Computed values

We ran DFT (r2SCAN) on güggenite (Cu2MgO3) (T = 300 K) and found that its lattice contribution to the thermal conductivity is 18 W m⁻¹ K⁻¹, its lattice thermal conductivity without isotope scattering is 18 W m⁻¹ K⁻¹, its lattice thermal conductivity at a crystallite size of 100 nm is 8.9 W m⁻¹ K⁻¹, its lattice thermal diffusivity αL is 5.4 mm²/s, its constant-volume heat capacity is 3.31 MJ/(m³ K) and its heat-capacity-weighted anharmonic phonon linewidth as a percentage of frequency is 1.5. We ran r2SCAN+rVV10 on CdGa4Sb4S in R3m, rhombohedral (T = 600 K) and found that its lattice thermal conductivity along the a axis is 6.0 W m⁻¹ K⁻¹, its κph ∥ b is 6.0 W m⁻¹ K⁻¹ and its κ_lat (c axis) is 4.0 W m⁻¹ K⁻¹. When ordered ZnSn0.5Si0.5P2 in I-4, tetragonal (T = 600 K) is calculated with DFT (r2SCAN), the lattice contribution to the thermal conductivity is 12 W m⁻¹ K⁻¹, the lattice thermal conductivity without isotope scattering is 13 W m⁻¹ K⁻¹, the lattice thermal conductivity at a crystallite size of 100 nm is 4.5 W m⁻¹ K⁻¹, the lattice thermal diffusivity αL is 6.5 mm²/s, the constant-volume heat capacity is 1.93 MJ/(m³ K) and the heat-capacity-weighted anharmonic phonon linewidth as a percentage of frequency is 1.9. When InAsO3 in R3m, rhombohedral (T = 600 K) is calculated with DFT (r2SCAN), the lattice thermal conductivity along the a axis is 3.3 W m⁻¹ K⁻¹, the κph ∥ b is 3.3 W m⁻¹ K⁻¹ and the κ_lat (c axis) is 2.8 W m⁻¹ K⁻¹. When C40 TaSi2 in P6422 (at 600 K) is calculated with DFT (r2SCAN) (remark: metallic, and in good metals electrons carry most of the heat; by r2SCAN, their part is 25 W/(m K) at 300 K; the lattice part leaves out scattering by electrons, so may be too high), the lattice thermal conductivity along the a axis is 8.0 W m⁻¹ K⁻¹, the κph ∥ b is 8.0 W m⁻¹ K⁻¹ and the κ_lat (c axis) is 11 W m⁻¹ K⁻¹. We ran DFT (r2SCAN) on chrysoberyl (BeAl2O4) (T = 600 K) and found that its lattice thermal conductivity along the a axis is 9.0 W m⁻¹ K⁻¹, its κph ∥ b is 14 W m⁻¹ K⁻¹ and its κ_lat (c axis) is 15 W m⁻¹ K⁻¹. We ran DFT (r2SCAN) on melilite-type Ba2MgSi2O7 (T = 600 K) and found that its lattice contribution to the thermal conductivity is 2.1 W m⁻¹ K⁻¹, its lattice thermal conductivity without isotope scattering is 2.1 W m⁻¹ K⁻¹, its lattice thermal conductivity at a crystallite size of 100 nm is 1.7 W m⁻¹ K⁻¹, its lattice thermal diffusivity αL is 0.87 mm²/s, its constant-volume heat capacity is 2.43 MJ/(m³ K) and its heat-capacity-weighted anharmonic phonon linewidth as a percentage of frequency is 4.2. When CaSc2O4 in Fd-3m, cubic (T = 600 K) is calculated with DFT (r2SCAN), the lattice contribution to the thermal conductivity is 6.5 W m⁻¹ K⁻¹, the lattice thermal conductivity without isotope scattering is 6.5 W m⁻¹ K⁻¹, the lattice thermal conductivity at a crystallite size of 100 nm is 4.9 W m⁻¹ K⁻¹, the lattice thermal diffusivity αL is 2.2 mm²/s, the constant-volume heat capacity is 2.91 MJ/(m³ K) and the heat-capacity-weighted anharmonic phonon linewidth as a percentage of frequency is 4.1. We ran r2SCAN+rVV10 on demicheleite-(I) (BiSI) (T = 600 K) and found that its κph ∥ b is 1.2 W m⁻¹ K⁻¹. We ran r2SCAN+U on corundum-type Co4Nb2O9 (T = 300 K) and found that its lattice thermal conductivity along the a axis is 4.5 W m⁻¹ K⁻¹, its κph ∥ b is 4.5 W m⁻¹ K⁻¹ and its κ_lat (c axis) is 4.4 W m⁻¹ K⁻¹. When Sr7H12Br2 in P-6, hexagonal (T = 300 K) is calculated with DFT (r2SCAN), the lattice thermal conductivity along the a axis is 3.3 W m⁻¹ K⁻¹, the κph ∥ b is 3.3 W m⁻¹ K⁻¹ and the κ_lat (c axis) is 6.0 W m⁻¹ K⁻¹. We ran r2SCAN+U on Ba3NiNb2O9 in P-3m1 (at 300 K) and found that its lattice contribution to the thermal conductivity is 5.2 W m⁻¹ K⁻¹, its lattice thermal conductivity without isotope scattering is 5.2 W m⁻¹ K⁻¹, its lattice thermal conductivity at a crystallite size of 100 nm is 3.6 W m⁻¹ K⁻¹, its lattice thermal diffusivity αL is 2.1 mm²/s, its constant-volume heat capacity is 2.48 MJ/(m³ K) and its heat-capacity-weighted anharmonic phonon linewidth as a percentage of frequency is 2.0. We ran DFT (r2SCAN) on Ba2RhNbO6 in P63/mmc, hexagonal (T = 300 K) and found that its lattice thermal conductivity along the a axis is 4.7 W m⁻¹ K⁻¹, its κph ∥ b is 4.7 W m⁻¹ K⁻¹ and its κ_lat (c axis) is 4.6 W m⁻¹ K⁻¹. We ran DFT (r2SCAN) on Tb2GeB2O8 in Pbcn, orthorhombic (T = 600 K) and found that its lattice contribution to the thermal conductivity is 3.3 W m⁻¹ K⁻¹, its lattice thermal conductivity without isotope scattering is 3.3 W m⁻¹ K⁻¹, its lattice thermal conductivity at a crystallite size of 100 nm is 2.6 W m⁻¹ K⁻¹, its lattice thermal diffusivity αL is 0.96 mm²/s, its constant-volume heat capacity is 3.42 MJ/(m³ K) and its heat-capacity-weighted anharmonic phonon linewidth as a percentage of frequency is 2.4. When CoMn3O8 in P63mc, hexagonal (T = 300 K) is calculated with r2SCAN+U, the lattice contribution to the thermal conductivity is 32 W m⁻¹ K⁻¹, the lattice thermal conductivity without isotope scattering is 32 W m⁻¹ K⁻¹, the lattice thermal conductivity at a crystallite size of 100 nm is 15 W m⁻¹ K⁻¹, the lattice thermal diffusivity αL is 11 mm²/s, the constant-volume heat capacity is 2.88 MJ/(m³ K) and the heat-capacity-weighted anharmonic phonon linewidth as a percentage of frequency is 0.48. When TiAs2O7 in C2/c, monoclinic (T = 300 K) is calculated with DFT (r2SCAN), the lattice thermal conductivity along the a axis is 7.0 W m⁻¹ K⁻¹, the κph ∥ b is 5.6 W m⁻¹ K⁻¹ and the κ_lat (c axis) is 7.8 W m⁻¹ K⁻¹. We ran r2SCAN+U on InCrVF6 in P312, trigonal (T = 300 K) and found that its lattice contribution to the thermal conductivity is 1.4 W m⁻¹ K⁻¹, its lattice thermal conductivity without isotope scattering is 1.4 W m⁻¹ K⁻¹, its lattice thermal conductivity at a crystallite size of 100 nm is 1.3 W m⁻¹ K⁻¹, its lattice thermal diffusivity αL is 0.65 mm²/s, its constant-volume heat capacity is 2.15 MJ/(m³ K) and its heat-capacity-weighted anharmonic phonon linewidth as a percentage of frequency is 3.4. We ran r2SCAN+rVV10 on Ba2FeS3 in Pnma, orthorhombic (T = 300 K) and found that its lattice thermal conductivity along the a axis is 2.4 W m⁻¹ K⁻¹, its κph ∥ b is 3.2 W m⁻¹ K⁻¹ and its κ_lat (c axis) is 2.3 W m⁻¹ K⁻¹. When Ca2Ga2O2Se3 in P-3m1 (at 300 K) is calculated with r2SCAN+rVV10, the lattice thermal conductivity along the a axis is 11 W m⁻¹ K⁻¹, the κph ∥ b is 11 W m⁻¹ K⁻¹ and the κ_lat (c axis) is 1.2 W m⁻¹ K⁻¹. We ran DFT (r2SCAN) on Y3AlO6 in R-3, rhombohedral (T = 600 K) and found that its lattice thermal conductivity along the a axis is 4.8 W m⁻¹ K⁻¹, its κph ∥ b is 4.8 W m⁻¹ K⁻¹ and its κ_lat (c axis) is 4.2 W m⁻¹ K⁻¹. We ran r2SCAN+rVV10 on MnFeS2 in P-4m2, tetragonal (T = 300 K) and found that its lattice contribution to the thermal conductivity is 11 W m⁻¹ K⁻¹, its lattice thermal conductivity without isotope scattering is 11 W m⁻¹ K⁻¹, its lattice thermal conductivity at a crystallite size of 100 nm is 6.4 W m⁻¹ K⁻¹, its lattice thermal diffusivity αL is 5.3 mm²/s, its constant-volume heat capacity is 1.98 MJ/(m³ K) and its heat-capacity-weighted anharmonic phonon linewidth as a percentage of frequency is 1.5. In experiments on AgInSe2 (I-42d), the thermal conductivity is 3 W/(m K) (chalcopyrite, 300 K) and the thermal conductivity is 3 W/(m K) (298 K). We ran r2SCAN+rVV10 on tetragonal AgInSe2 (T = 300 K) and found that its lattice thermal conductivity along the a axis is 0.54 W m⁻¹ K⁻¹, its κph ∥ b is 0.54 W m⁻¹ K⁻¹ and its κ_lat (c axis) is 0.52 W m⁻¹ K⁻¹. In the lab, TaCoSn (F-43m) shows a thermal conductivity of 5.7 W/(m K) (300 K, less the electrons' part). When half-Heusler TaCoSn in F-43m, cubic (T = 300 K) is calculated with DFT (r2SCAN), the lattice contribution to the thermal conductivity is 23 W m⁻¹ K⁻¹, the lattice thermal conductivity without isotope scattering is 24 W m⁻¹ K⁻¹, the lattice thermal conductivity at a crystallite size of 100 nm is 14 W m⁻¹ K⁻¹, the lattice thermal diffusivity αL is 10 mm²/s, the constant-volume heat capacity is 2.23 MJ/(m³ K) and the heat-capacity-weighted anharmonic phonon linewidth as a percentage of frequency is 0.51. We ran r2SCAN+U on NiP2O6 in C2/c (at 600 K) and found that its lattice contribution to the thermal conductivity is 1.6 W m⁻¹ K⁻¹, its lattice thermal conductivity without isotope scattering is 1.6 W m⁻¹ K⁻¹, its lattice thermal conductivity at a crystallite size of 100 nm is 1.5 W m⁻¹ K⁻¹, its lattice thermal diffusivity αL is 0.53 mm²/s, its constant-volume heat capacity is 3.03 MJ/(m³ K) and its heat-capacity-weighted anharmonic phonon linewidth as a percentage of frequency is 5.5. When KGe3As3 in Pnma (at 300 K) is calculated with r2SCAN+rVV10, the lattice thermal conductivity along the a axis is 1.3 W m⁻¹ K⁻¹, the κph ∥ b is 5.5 W m⁻¹ K⁻¹ and the κ_lat (c axis) is 0.42 W m⁻¹ K⁻¹. When Ti2ZnN in P63/mmc (at 600 K) is calculated with DFT (r2SCAN) (remark: metallic, and in good metals electrons carry most of the heat; by r2SCAN, their part is 21 W/(m K) at 300 K; the lattice part leaves out scattering by electrons, so may be too high), the lattice thermal conductivity along the a axis is 4.8 W m⁻¹ K⁻¹, the κph ∥ b is 4.8 W m⁻¹ K⁻¹ and the κ_lat (c axis) is 3.6 W m⁻¹ K⁻¹. We ran DFT (r2SCAN) on ordered Hf0.5Ti0.5O2 in P1, triclinic (T = 600 K) and found that its lattice thermal conductivity along the a axis is 2.6 W m⁻¹ K⁻¹, its κph ∥ b is 1.8 W m⁻¹ K⁻¹ and its κ_lat (c axis) is 2.6 W m⁻¹ K⁻¹. When stannite Cu2CdSiTe4 (T = 300 K) is calculated with r2SCAN+rVV10, the lattice contribution to the thermal conductivity is 5.0 W m⁻¹ K⁻¹, the lattice thermal conductivity without isotope scattering is 5.1 W m⁻¹ K⁻¹, the lattice thermal conductivity at a crystallite size of 100 nm is 2.4 W m⁻¹ K⁻¹, the lattice thermal diffusivity αL is 3.5 mm²/s, the constant-volume heat capacity is 1.43 MJ/(m³ K) and the heat-capacity-weighted anharmonic phonon linewidth as a percentage of frequency is 1.6. When Sr4BiNTe in I4mm, tetragonal (T = 600 K) is calculated with r2SCAN+rVV10, the lattice thermal conductivity along the a axis is 1.1 W m⁻¹ K⁻¹, the κph ∥ b is 1.1 W m⁻¹ K⁻¹ and the κ_lat (c axis) is 0.62 W m⁻¹ K⁻¹. When BaLu2O4 in Pnma, orthorhombic (T = 300 K) is calculated with DFT (r2SCAN), the lattice contribution to the thermal conductivity is 7.0 W m⁻¹ K⁻¹, the lattice thermal conductivity without isotope scattering is 7.0 W m⁻¹ K⁻¹, the lattice thermal conductivity at a crystallite size of 100 nm is 4.6 W m⁻¹ K⁻¹, the lattice thermal diffusivity αL is 3.0 mm²/s, the constant-volume heat capacity is 2.37 MJ/(m³ K) and the heat-capacity-weighted anharmonic phonon linewidth as a percentage of frequency is 2.1. We ran r2SCAN+rVV10 on Ge2S5 in P-1, triclinic (T = 300 K) and found that its lattice thermal conductivity along the a axis is 1.3 W m⁻¹ K⁻¹, its κph ∥ b is 0.73 W m⁻¹ K⁻¹ and its κ_lat (c axis) is 0.79 W m⁻¹ K⁻¹. When SiSe2 in P21/c, monoclinic (T = 600 K) is calculated with r2SCAN+rVV10, the lattice contribution to the thermal conductivity is 1.2 W m⁻¹ K⁻¹, the lattice thermal conductivity without isotope scattering is 1.3 W m⁻¹ K⁻¹, the lattice thermal conductivity at a crystallite size of 100 nm is 1.1 W m⁻¹ K⁻¹, the lattice thermal diffusivity αL is 0.82 mm²/s, the constant-volume heat capacity is 1.51 MJ/(m³ K) and the heat-capacity-weighted anharmonic phonon linewidth as a percentage of frequency is 2.4.